DFT results

We ran PBE+rVV10L on Ga [Cmce] (+3.6% biaxial strain in the (100) plane, other dimensions held) and found that its electronic density of states near the Fermi level (within about 0.2 eV) is 0.237 states/eV per atom, its strain energy E_s is 15.88 meV per atom and its mean in-plane stress (negative in compression) is 3.525 GPa.
When InGaPAs [P3m1] (-1.2% biaxial strain in the (0001) plane) is calculated with DFT-PBEsol (remark: without LO-TO splitting), the highest Γ-point phonon frequency is 321 cm-1.
When orthorhombic WTaC2 [Imm2] is calculated with DFT-PBE (remark: doubtful: it includes the strain energy of another functional's geometry), the formation energy per atom is -0.2 eV per atom.
When monoclinic NbY [Cm] (-2% axial strain in the [100] direction) is calculated with DFT-PBE, the mean atomic volume is 25 Å³ per atom.
We ran DFT-PBEsol on BaSrHf2O6 [P4/mmm] (+2% biaxial strain in the (100) plane, other dimensions held) and found that its mean in-plane stress (negative in compression) is 7.774 GPa.
We ran DFT-PBEsol on orthorhombic iron monoantimonide (FeSb) [Cmcm] and found that its mean atomic volume is 17 Å³ per atom.
We ran DFT-PBEsol on hexagonal Hf2P [P-62m] (+3% equibiaxial strain in (0001), other strain components zero) and found that its electronic density of states near the Fermi level (within about 0.2 eV) is 0.850 states/eV per atom, its strain energy E_s is 34.24 meV per atom and its mean in-plane stress (negative in compression) is 9.476 GPa.
We ran DFT-r2SCAN on rhombohedral NbRuN2 [R-3m] (lattice parameters set to CrNbN2 values) and found that its electronic density of states near the Fermi level (within about 0.2 eV) is 0.349 states/eV per atom and its Fermi velocity averaged over the Fermi surface is 5.977 10⁵ m/s.
We ran DFT-PBEsol on B11 CuTi (under biaxial strain of +0.75% in the (001) plane) and found that its mean atomic volume is 14 Å³ per atom. Measurements on unstrained CuTi (P4/nmm) find a volume of 14.22 Å³/atom (diffraction).
When S [P3221] (+1.5% biaxial strain in the (0001) plane) is calculated with PBEsol+D3 (remark: without LO-TO splitting), the highest Γ-point phonon frequency is 489 cm-1. Measurements on unstrained S (orthorhombic (rhombic), Fddd) find a highest zone-centre phonon of 473 cm⁻¹ (polycrystal, 300 K, Raman-active Ag internal mode, Raman scattering).
When orthorhombic Ti2ZrHfO8 [C222] is calculated with DFT-r2SCAN, the mean atomic volume is 13 Å³ per atom.
We ran revPBE on orthorhombic AlInSbAs [Pmm2] and found that its calculated min. direct gap is 0.309 eV.
We ran PET-OMAD-S (machine-learned potential) on hexagonal Ga3NO3 [P63/m] and found that its mean atomic volume is 13 Å³ per atom.
When tetragonal Pt2Co3Fe5 [P4/mmm] (under biaxial strain of -1% in the (001) plane) is calculated with DFT-PBEsol, the lattice parameter a is 2.703 angstrom, the lattice parameter c is 16.27 angstrom, the D_calc is 11.83 g/cm³, the average distance from each atom to its closest neighbor is 2.483 angstrom, the d_min(Fe–first shell) is 2.382 angstrom and the maximum distance from Fe to its first-shell neighbors is 2.968 angstrom.
We ran PW91 on monoclinic AlIn2AsSb2 [Cm] (lattice parameters set to In2AlPSb2 values) and found that its calculated energy gap is 0.3 eV.
We ran AM05 on rhombohedral HfTi4CN4 [R3m] (-2.25% equibiaxial strain in (0001), other strain components zero) and found that its electronic density of states near the Fermi level (within about 0.2 eV) is 0.330 states/eV per atom.
We ran PET-OMat-S+D3(BJ) (machine-learned potential) on trigonal GaIn3Se4 [P3m1] and found that its G_VRH is 13.43 GPa, its polycrystalline Young's modulus (Hill) is 34.71 GPa, its single-crystal elastic constant C11 is 65.87 GPa, its single-crystal elastic constant C12 is 22.99 GPa, its single-crystal elastic constant C13 is 12.08 GPa and its single-crystal elastic constant C33 is 37.60 GPa.
We ran PBEsol+D3(BJ) on tetragonal indium(III) arsenide (InAs) [P4/mmm] (remark: doubtful) and found that its electronic density of states near the Fermi level (within about 0.2 eV) is 0.421 states/eV per atom and its Fermi velocity averaged over the Fermi surface is 12.40 10⁵ m/s.
We ran rigid-ion Morse (force field) on TiSiO4 [C2] (+1% biaxial strain in the (100) plane) and found that its strain energy E_s is 0.284 meV per atom and its mean in-plane stress (negative in compression) is 0.256 GPa.
We ran DFT (LDA) on rhombohedral antimony(III) sulfide (Sb2S3) [R-3m] and found that its single-crystal elastic constant C44 is 39.74 GPa and its Poisson's ratio (Voigt–Reuss–Hill average) is 0.234.
We ran DFT-PBE on CrSe [P63mc] and found that its electronic density of states near the Fermi level (within about 0.2 eV) is 0.718 states/eV per atom, its Fermi velocity averaged over the Fermi surface is 3.018 10⁵ m/s, its spin polarization near the Fermi level is 100 %, its maximum spin magnetic moment on a single atom is 3.473 μ_B and its total energy with respect to the NiAs structure type is 129.9 meV per atom. In experiments on CrSe (phase not stated), the ordered moment is 2.9 μB (for Cr, in the basal plane, only the component perpendicular to c; non-collinear umbrella structure, total moment is larger, neutron diffraction).
We ran rev-vdW-DF2 on Au2TaNbS6 [Pmc21] and found that its mean atomic volume is 21 Å³ per atom.
When MnRuPt2Ni4 [Pmm2] is calculated with DFT-PBE, the D_calc is 12.54 g/cm³, the average distance from each atom to its closest neighbor is 2.579 angstrom, the lattice parameter a is 3.714 angstrom, the b-axis lattice constant is 3.729 angstrom, the lattice parameter c is 7.469 angstrom and the mean distance between the ruthenium site and the 12 closest atoms is 2.602 angstrom.
When monoclinic Ti2NbHf3N6 [C2/m] is calculated with PET-OMAD-S (machine-learned potential), the lowest optical phonon frequency at Γ (imaginary shown as negative) is 54.82 cm-1.